First-principles data

[r2SCAN] AuC₂K (space group P4₂/mmc), ε_biax = +1.2% in the (001) plane (remark: without LO-TO splitting): top zone-centre optical mode = 2004 1/cm; vs expt.: unstrained AuC2K (P4/mmm): highest zone-centre phonon = 1997 cm⁻¹ (powder, Raman)
[PBEsol] AgInSe₃Zn (space group Cm) (remark: without LO-TO splitting): top zone-centre optical mode = 227 1/cm
[r2SCAN+D3(BJ)] CuN₂P (space group I4̄2d), ε_biax = -2.4% in the (110) plane (remark: without LO-TO splitting): top zone-centre optical mode = 1062 1/cm
[BEEF-vdW] ordered In₀.₈Ga₀.₂P₀.₂As₀.₈ (space group Imm2), -1.6% uniaxial deformation along [010] (remark: without LO-TO splitting): top zone-centre optical mode = 301 1/cm
[PBEsol] SrCa2SSe2 (space group Immm), -3.6% biaxial strain in the (001) plane, other dimensions held (remark: without LO-TO splitting): top zone-centre optical mode = 273 1/cm
[LDA] CaCu₂Pb₂Sc (space group P3̄m1), ε_biax = +1.5% in the (0001) plane (remark: without LO-TO splitting): top zone-centre optical mode = 231 1/cm
[r2SCAN] AuAl (space group P213), on the lattice of PdAl (remark: without LO-TO splitting): top zone-centre optical mode = 342 1/cm
[r2SCAN] Li₂Se₄SiZn (space group I4̄), lattice parameters set to Li₂CdSiSe₄ values (remark: without LO-TO splitting): top zone-centre optical mode = 399 1/cm
[r2SCAN] Cl₆Cs₂LiTl (space group Fm3̄m), ε_biax = +1% in the (001) plane (remark: without LO-TO splitting): top zone-centre optical mode = 261 1/cm
[PET-OMAD-S (machine-learned potential)] Ga7PSb6 (space group I-4m2) (remark: without LO-TO splitting): top zone-centre optical mode = 303 1/cm
[MACE-MPA-0 (machine-learned potential)] ordered Mg₀.₅Zn₀.₅La (space group Fm3̄m) (remark: without LO-TO splitting): top zone-centre optical mode = 196 1/cm
[EAM (force field)] AgAl₅ (space group Pmmm) (remark: without LO-TO splitting): top zone-centre optical mode = 281 1/cm
[vdW-DF2] CuOTeY (space group P4/nmm) (remark: without LO-TO splitting): top zone-centre optical mode = 461 1/cm
[r2SCAN] AgInO₈Te₂ (space group C2/m), ε_biax = -1.5% in the (001) plane (remark: without LO-TO splitting): top zone-centre optical mode = 846 1/cm
[PBEsol] Ca₂IO₆Tl (space group R3) (remark: without LO-TO splitting): top zone-centre optical mode = 660 1/cm
[r2SCAN] rocksalt NSc (space group Fm3̄m), ε_biax = +3% in the (110) plane (remark: without LO-TO splitting): top zone-centre optical mode = 277 1/cm; vs expt.: NSc (Fm-3m): highest zone-centre phonon = 340.7 cm⁻¹ (film, spectroscopic ellipsometry)
[PBEsol] Ti2InC (space group P63/mmc), -2.25% uniaxial strain along [0001], other dimensions held (remark: without LO-TO splitting): top zone-centre optical mode = 659 1/cm
[r2SCAN] IrLiTe₂ (space group R3̄m) (remark: without LO-TO splitting): top zone-centre optical mode = 183 1/cm
[HSE06] CaMgN₂Rh₂ (space group Fmmm) (remark: without LO-TO splitting): top zone-centre optical mode = 859 1/cm
[r2SCAN] PtNi2Si4 (space group R-3m), at 3 GPa (remark: without LO-TO splitting): top zone-centre optical mode = 397 1/cm
[PBEsol] HfZrO4 (space group I-4m2), -1.5% biaxial strain in the (001) plane (remark: without LO-TO splitting): top zone-centre optical mode = 674 1/cm
[r2SCAN] O₂TeY₂ (space group I4/mmm), ε_biax = +0.8% in the (110) plane (remark: without LO-TO splitting): top zone-centre optical mode = 520 1/cm
[rVV10] ε-InSe, +0.8% uniaxial deformation along [0001] (remark: doubtful: differences from other cells or methods may come from unequal k-meshes, smearings or other settings; without LO-TO splitting): top zone-centre optical mode = 211 1/cm; vs expt.: unstrained InSe (P-6m2): highest zone-centre phonon = 226 cm⁻¹ (Raman scattering)
[PET-OMAD-S (machine-learned potential)] Ag₂Te (space group P6₃/mmc) (remark: without LO-TO splitting): top zone-centre optical mode = 150 1/cm
[PBEsol] HfNb2TaC4 (space group Pmmm) (remark: without LO-TO splitting): top zone-centre optical mode = 678 1/cm
[SevenNet-0 (machine-learned potential)] ordered In₀.₅Al₀.₅P₀.₅Sb₀.₅ (space group R3m), lattice parameters set to InGaPSb values (remark: without LO-TO splitting): top zone-centre optical mode = 401 1/cm
[HSE06] Cu₂W (space group I4/mmm), lattice parameters set to TaCu₂ values (remark: without LO-TO splitting): top zone-centre optical mode = 207 1/cm
[PET-OMat-S (machine-learned potential)] Ga₂Ge₃InLa₃Y₃ (space group C2), ε_biax = +1.5% in the (001) plane (remark: without LO-TO splitting): top zone-centre optical mode = 177 1/cm
[EAM (force field)] Ti₃W₄ (space group R3m) (remark: without LO-TO splitting): top zone-centre optical mode = 293 1/cm
[PET-OMAD-S (machine-learned potential)] CdInTi₁₀ (space group C2/m), under uniaxial strain of -3% in the [100] direction, other dimensions fixed (remark: doubtful: it relaxed to a cell whose proportions differ from the given one's by over 8%; without LO-TO splitting): top zone-centre optical mode = 279 1/cm
[r2SCAN] ordered AgScS₁.₅Se₀.₅ (space group C2) (remark: without LO-TO splitting): top zone-centre optical mode = 350 1/cm
[PET-OMat-S (machine-learned potential)] Mg2Sn3 (space group R-3m) (remark: without LO-TO splitting): top zone-centre optical mode = 235 1/cm